{"formula": "CsCl-type FeCo", "xc": "PBEsol", "remark": "without LO-TO splitting", "highest-frequency Γ mode without LO–TO splitting [1/cm]": 258}
{"formula": "rhombohedral SrAl2ZrO6", "sg": "R32", "xc": "MACE-MPA-0 (machine-learned potential)", "remark": "without LO-TO splitting", "highest-frequency Γ mode without LO–TO splitting [1/cm]": 766}
{"formula": "hexagonal Co3Pd", "sg": "P-6m2", "xc": "EAM (force field)", "remark": "without LO-TO splitting", "highest-frequency Γ mode without LO–TO splitting [1/cm]": 301}
{"formula": "trigonal ordered Si0.5Ge0.5", "sg": "P3m1", "case": "pressurized to 2 GPa", "observed": "Si0.5Ge0.5 (diamond-type random alloy, Fd-3m): highest zone-centre phonon 490 cm⁻¹ (film, 300 K, Raman scattering)", "xc": "Tersoff (force field)", "remark": "without LO-TO splitting", "highest-frequency Γ mode without LO–TO splitting [1/cm]": 530}
{"formula": "orthorhombic BaPb2Sb2", "sg": "Cmc21", "xc": "PET-OMat-S (machine-learned potential)", "remark": "without LO-TO splitting", "highest-frequency Γ mode without LO–TO splitting [1/cm]": 119}
{"formula": "In2CH2", "sg": "I-4m2", "case": "on the lattice of Y2CH2", "xc": "PET-OMAD-S (machine-learned potential)", "remark": "without LO-TO splitting", "highest-frequency Γ mode without LO–TO splitting [1/cm]": 766}
{"formula": "tetragonal CaTiO3", "sg": "P4mm", "xc": "RPBE+U", "remark": "doubtful: it relaxed to a cell whose proportions differ from the given one's by over 8%; without LO-TO splitting", "highest-frequency Γ mode without LO–TO splitting [1/cm]": 723}
{"formula": "rhombohedral LiBiO3", "sg": "R-3", "xc": "SevenNet-0+D3(BJ) (machine-learned potential)", "remark": "without LO-TO splitting", "highest-frequency Γ mode without LO–TO splitting [1/cm]": 538}
{"formula": "V2N", "sg": "P-3m1", "case": "on the lattice of Ta2N", "xc": "r2SCAN", "remark": "without LO-TO splitting", "highest-frequency Γ mode without LO–TO splitting [1/cm]": 461}
{"formula": "orthorhombic ordered Sn0.25Ge0.125Si0.625", "sg": "Cmm2", "xc": "PET-OMat-S (machine-learned potential)", "remark": "without LO-TO splitting", "highest-frequency Γ mode without LO–TO splitting [1/cm]": 441}
{"formula": "tetragonal RuCuAl2", "sg": "P4mm", "xc": "MACE-MPA-0 (machine-learned potential)", "remark": "without LO-TO splitting", "highest-frequency Γ mode without LO–TO splitting [1/cm]": 348}
{"formula": "AgO", "sg": "P42/mmc", "xc": "PBEsol", "remark": "without LO-TO splitting", "highest-frequency Γ mode without LO–TO splitting [1/cm]": 477}
{"formula": "rhombohedral ordered Sn0.25Si0.75O2", "sg": "R3m", "xc": "rigid-ion Morse (force field)", "remark": "without LO-TO splitting", "highest-frequency Γ mode without LO–TO splitting [1/cm]": 1134}
{"formula": "Ni9GaAl2", "sg": "P4/mmm", "xc": "SevenNet-l3i5 (machine-learned potential)", "remark": "without LO-TO splitting", "highest-frequency Γ mode without LO–TO splitting [1/cm]": 313}
{"formula": "cubic Sn3N4", "sg": "I-43d", "xc": "PBEsol", "remark": "without LO-TO splitting", "highest-frequency Γ mode without LO–TO splitting [1/cm]": 700}
{"formula": "orthorhombic KNbO3", "observed": "highest zone-centre phonon 600 cm⁻¹ (orthorhombic perovskite, ceramic, 300 K, Raman)", "xc": "PBEsol", "remark": "without LO-TO splitting", "highest-frequency Γ mode without LO–TO splitting [1/cm]": 574}
{"formula": "ZnCd3Te4", "sg": "P-43m", "case": "-3.6% uniaxial strain along [110], other dimensions held", "xc": "bond-order (force field)", "remark": "without LO-TO splitting", "highest-frequency Γ mode without LO–TO splitting [1/cm]": 231}
{"formula": "cubic Co2AgSn", "sg": "Fm-3m", "xc": "PET-OMat-S (machine-learned potential)", "remark": "not the ground state; without LO-TO splitting", "highest-frequency Γ mode without LO–TO splitting [1/cm]": 216}
{"formula": "cubic MnFe3", "sg": "Pm-3m", "case": "under biaxial strain of +1.5% in the (001) plane, other dimensions fixed", "xc": "MACE-MPA-0 (machine-learned potential)", "remark": "without LO-TO splitting", "highest-frequency Γ mode without LO–TO splitting [1/cm]": 163}
{"formula": "hexagonal MoSeTe", "sg": "P-6m2", "xc": "PBE+D3(BJ)", "remark": "without LO-TO splitting", "highest-frequency Γ mode without LO–TO splitting [1/cm]": 336}
{"formula": "rhombohedral ordered Si0.5Sn0.5", "sg": "R-3m", "case": "(11-20) biaxial strain, ε = -1%", "xc": "GFN1-xTB (tight binding)", "remark": "without LO-TO splitting", "highest-frequency Γ mode without LO–TO splitting [1/cm]": 494}
{"formula": "CdCl2-type NiCl2", "case": "under biaxial strain of -4.5% in the (0001) plane, other dimensions fixed", "xc": "PBE+D3(BJ)", "remark": "without LO-TO splitting", "highest-frequency Γ mode without LO–TO splitting [1/cm]": 277}
{"formula": "luzonite Ga3AlAs4", "sg": "P-43m", "case": "at 6 GPa", "xc": "r2SCAN", "remark": "without LO-TO splitting", "highest-frequency Γ mode without LO–TO splitting [1/cm]": 394}
{"formula": "rhombohedral ordered K0.5Li0.5BiO3", "sg": "R32", "xc": "SevenNet-l3i5 (machine-learned potential)", "remark": "without LO-TO splitting", "highest-frequency Γ mode without LO–TO splitting [1/cm]": 641}
{"formula": "cubic GaAs", "sg": "F-43m", "case": "constrained to the GaP lattice", "observed": "unstrained GaAs (F-43m): highest zone-centre phonon 267.5 cm⁻¹ (zone-centre TO phonon)", "xc": "PBEsol", "remark": "without LO-TO splitting", "highest-frequency Γ mode without LO–TO splitting [1/cm]": 305}
{"formula": "hexagonal Sn2N2S", "sg": "P63/mmc", "xc": "PET-OMAD-S (machine-learned potential)", "remark": "without LO-TO splitting", "highest-frequency Γ mode without LO–TO splitting [1/cm]": 568}
{"formula": "cubic Cs2PbF6", "sg": "Fm-3m", "case": "constrained to the Cs2GeF6 lattice", "xc": "PBE", "remark": "without LO-TO splitting", "highest-frequency Γ mode without LO–TO splitting [1/cm]": 473}
{"formula": "TiWVN3", "sg": "Imm2", "xc": "PET-OMat-S (machine-learned potential)", "remark": "without LO-TO splitting", "highest-frequency Γ mode without LO–TO splitting [1/cm]": 592}
{"formula": "orthorhombic Sr3ZrSn2O9", "sg": "Pmm2", "xc": "PBEsol", "remark": "without LO-TO splitting", "highest-frequency Γ mode without LO–TO splitting [1/cm]": 780}
{"formula": "orthorhombic Zr3GeO8", "sg": "Pmm2", "xc": "rigid-ion Morse (force field)", "remark": "doubtful: it relaxed to a cell whose proportions differ from the given one's by over 8%; without LO-TO splitting", "highest-frequency Γ mode without LO–TO splitting [1/cm]": 1085}
{"formula": "tetragonal Fe2Co5", "sg": "I4/mmm", "xc": "EAM (force field)", "remark": "without LO-TO splitting", "highest-frequency Γ mode without LO–TO splitting [1/cm]": 302}
{"formula": "SnSrTi2O6", "sg": "Fm-3m", "xc": "PBEsol", "remark": "without LO-TO splitting", "highest-frequency Γ mode without LO–TO splitting [1/cm]": 823}